We ran an estimate of Ce³⁺'s light (PBEsol ΔSCF and a learned potential's force constants, scaled to measurement) on Na2Li2Sr2CaSi2N6 (Cm, No. 8) and found that its estimated Ce³⁺ 5d→4f emission energy is 1.26 eV. We ran r²SCAN on Ac2GaAlO6 (Fm-3m, No. 225) and found that its surface energy weighted by Wulff facet area fractions is 1.46 J m⁻², its percentage of total facet area from the dominant form in the equilibrium morphology is 49 %, its flatness of the equilibrium crystal habit is 1, its elongation of the Wulff shape is 1, its sphericity of the equilibrium crystal shape is 0.98 and its E_form (5 nm NP) is -3.149 eV/atom. We ran r²SCAN on Sc6Ta3C8Br (P-3m1, No. 164) (face: (0 1 6)) and found that its percentage of total facet area from the dominant form in the equilibrium morphology is 69 %, its elongation of the Wulff shape is 1, its sphericity of the equilibrium crystal shape is 0.58, its E_form (5 nm NP) is -0.768 eV/atom and its A({016})/A_total from the Wulff construction is 31 %. We ran r2SCAN, without spin-orbit coupling, averaged at 300 K, over all directions on Be2GaPN4 (Pnma) and found that its average hole effective mass is 1.68 mₑ. When SrScAlO4 (Pnma, No. 62) is calculated with HSE, the high-frequency dielectric constant is 3.67, the lowest zone-centre optical mode frequency is 98 1/cm and the highest zone-centre vibrational frequency including the LO shift is 754 1/cm. We ran r²SCAN on Mn2Fe3Zn (P4/mmm, No. 123) and found that its formation energy from the elements is 0.0 eV/atom. When ordered W0.5Mo0.5O3 (P-6, No. 174) is calculated with r2SCAN+U, the formation energy from the elements is -2.0 eV/atom. When ScAu2Al (P6_3/mmc, No. 194) is calculated with revTPSS, the mean atomic volume is 18 Å3/atom. When KZr4Cu2Si4P2Se2F (I4/mmm, No. 139) is calculated with r2SCAN+rVV10, the mean atomic volume is 18 Å3/atom. We ran r²SCAN on a (111)-oriented surface of Al2Ge2O7 (C2/c, No. 15) and found that its surface energy is 1.4 J m⁻². We ran r2SCAN+rVV10 on the (103) surface of Rh5Bi8 (C2/m) and found that its work function φ is 4.1 eV. We ran r²SCAN on YSiTe3 (R-3, No. 148) and found that its optical dielectric constant calculated with r2SCAN is 7.96.